With r²SCAN+rVV10, we obtain for W2Mo2Se3Te5 (Pm) an electronic density of states near the Fermi level (within about 0.4 eV) of 0.260 states/eV per atom.
With PET-OMat-S (machine-learned potential), we obtain for WMoO6 (Amm2) (+3% uniaxial strain along [010]) a cell volume per atom of 14.5 Å3/atom.
Calculations on spinel Al$_2$CdO$_4$ (uniaxial strain ∥ [001]: +0.8%) with PBEsol yield a crystallographic density D$_x$ of 5.167 g/cm³, a mean nearest-neighbour (NN) spacing of 1.966 Å, a d$_{min}$(O–first shell) of 1.942 Å, a first-shell O bond distance (max.) of 2.112 Å and an average strain perpendicular to the loading direction of -0.319 %.
Calculations on Ga$_5$N$_4$As (R3m, No. 160) with LDA yield an electronic density of states near the Fermi level (within about 0.2 eV) of 0.136 states/eV per atom.
Calculations on SrCaO$_4$ (I422, No. 97) (uniaxial strain ∥ [001]: +3%) with optB86b-vdW (remark: without LO-TO splitting) yield a highest-frequency Γ mode without LO–TO splitting of 834 cm⁻¹.
Calculations on AlCo$_2$Ta (P4/mmm, No. 123) (spin-paired calculation) with PBE (remark: doubtful: it includes the strain energy of another functional's geometry) yield a ΔE vs. the FM-initialized calculation of 22.23 meV per Co atom.
With r2SCAN, we obtain for Al$_6$NP$_3$Sb$_2$ (P3m1, No. 156) (4.5 GPa) an electronic density of states near the Fermi level (within about 0.4 eV) of 0.091 states/eV per atom.
Calculations on HgPb$_2$Te$_3$ (Imm2, No. 44) (lattice fixed to that of Cd$_2$HgTe$_3$) with PBE yield an electronic density of states near the Fermi level (within about 0.2 eV) of 0.392 states/eV per atom.
Calculations on Pb$_3$Ge$_7$C$_2$ (Cm, No. 8) with optB86b-vdW yield an E$_f$ of 0.56 eV per atom.
Calculations on PbInTe$_2$ (P4/mmm, No. 123) with r2SCAN yield an electronic density of states near the Fermi level (within about 0.2 eV) of 0.378 states/eV per atom and a Fermi velocity averaged over the Fermi surface of 5.791 10⁵ m/s.
With PBE, we obtain for TaTiC$_2$ (R3m, No. 160) a lattice constant a of 3.386 Å, a c of 16.55 Å, a crystallographic density D$_x$ of 7.665 g/cm³ and a mean nearest-neighbour (NN) spacing of 2.064 Å.
With PBEsol, we obtain for C15 Zn$_2$Hf (Fd$\bar{3}$m, No. 227) a cell volume per atom of 15.5 Å3/atom. In the lab, it shows a volume of 16.34 Å³/atom (diffraction).
With PBEsol, we obtain for ZnMg$_5$O$_6$ (P31m, No. 157) (+1% (10$\bar{1}$0) biaxial strain) a hole effective mass m$_h$* harmonically averaged over directions of 1.194 m0, an E(ε) − E(0) of 1.147 meV atom⁻¹ and an average in-plane normal stress (+ tensile, − compressive) of 1.686 GPa.
Calculations on Si2GeO6 (C2) (+3.6% biaxial strain in the (001) plane) with SevenNet-0 (machine-learned potential) yield a cell volume per atom of 14.5 Å3/atom.
With PBE, we obtain for ZrAl$_2$CaO$_6$ (P4/mmm, No. 123) an E$_f$ of -2.93 eV per atom.
Calculations on α-PbF$_2$ (Pnma, No. 62) with vdW-DF-cx yield a hole effective mass m$_h$* harmonically averaged over directions of 1.614 m0.
With r2SCAN, we obtain for ZrTiSi2 (Pmmm) (at 16 GPa) a cell volume per atom of 14.6 Å3/atom.
With PBEsol, we obtain for Fe6CoNi (Amm2) a cell volume per atom of 11.0 Å3/atom.
With PBE+D3(BJ), we obtain for ReZrS$_3$Te (P3m1, No. 156) a lattice constant a of 3.393 Å, a c of 12.46 Å, a crystallographic density D$_x$ of 6.701 g/cm³, a mean nearest-neighbour (NN) spacing of 2.528 Å, a d$_{min}$(Te–first shell) of 2.937 Å and a first-shell Te bond distance (max.) of 2.937 Å.
Calculations on GaSb3As4 (R3m) with PBE yield an E$_f$ of 0.03 eV per atom.
Calculations on MoGeSi (I4mm, No. 107) with MACE-MPA-0 (machine-learned potential) yield a stiffness matrix element C44 of 127.5 GPa.
Calculations on Sn$_2$SeTe (R$\bar{3}$m, No. 166) with PBE yield a wavenumber of the lowest-lying optical phonon at the Brillouin zone centre (negative if imaginary) of -33.14 cm⁻¹.
Calculations on Zn$_2$ScAu (Fm$\bar{3}$m, No. 225) (lattice fixed to that of AuAgZn$_2$) with r2SCAN (remark: without LO-TO splitting) yield a highest-frequency Γ mode without LO–TO splitting of 264 cm⁻¹.
With PBE, we obtain for TiZrSiGe (Pmmm, No. 47) a wavenumber of the lowest-lying optical phonon at the Brillouin zone centre (negative if imaginary) of 33.12 cm⁻¹.
Calculations on Al$_3$Ga$_2$InSb$_6$ (P31m, No. 157) (uniaxial strain ∥ [0001]: -2.4%) with PBE yield a cell volume per atom of 30.4 Å3/atom.
With MACE-MPA-0 (machine-learned potential), we obtain for Mn2Ni (P4/nmm) a wavenumber of the lowest-lying optical phonon at the Brillouin zone centre (negative if imaginary) of 93.06 cm⁻¹.
With LDA, we obtain for TiMo2N3 (P63/mmc) a calculated bandgap energy of 0.00 eV.
Calculations on ZnRe (Pm$\bar{3}$m, No. 221) with PBEsol yield a cell volume per atom of 13.6 Å3/atom.
Calculations on a sheet of VOCl (-1.2% in-plane biaxial strain) with LDA yield an electronic density of states near the Fermi level (within about 0.2 eV) of 0.941 states/eV per atom, a DOS spin polarization near E$_F$ of 99.33 % and a highest spin magnetic moment among all atomic sites of 1.450 Bohr magnetons.
Calculations on RbNbSe3 (Amm2) with PBE (remark: doubtful: it includes the strain energy of another functional's geometry) yield an E$_f$ of -0.82 eV per atom.
With LDA, we obtain for MgGeN$_2$ (P3m1, No. 156) (remark: doubtful) a hole effective mass m$_h$* harmonically averaged over directions of 0.507 m0.
With PBEsol, we obtain for chalcopyrite SnZnSb$_2$ (2 GPa) a wavenumber of the lowest-lying optical phonon at the Brillouin zone centre (negative if imaginary) of 36.05 cm⁻¹.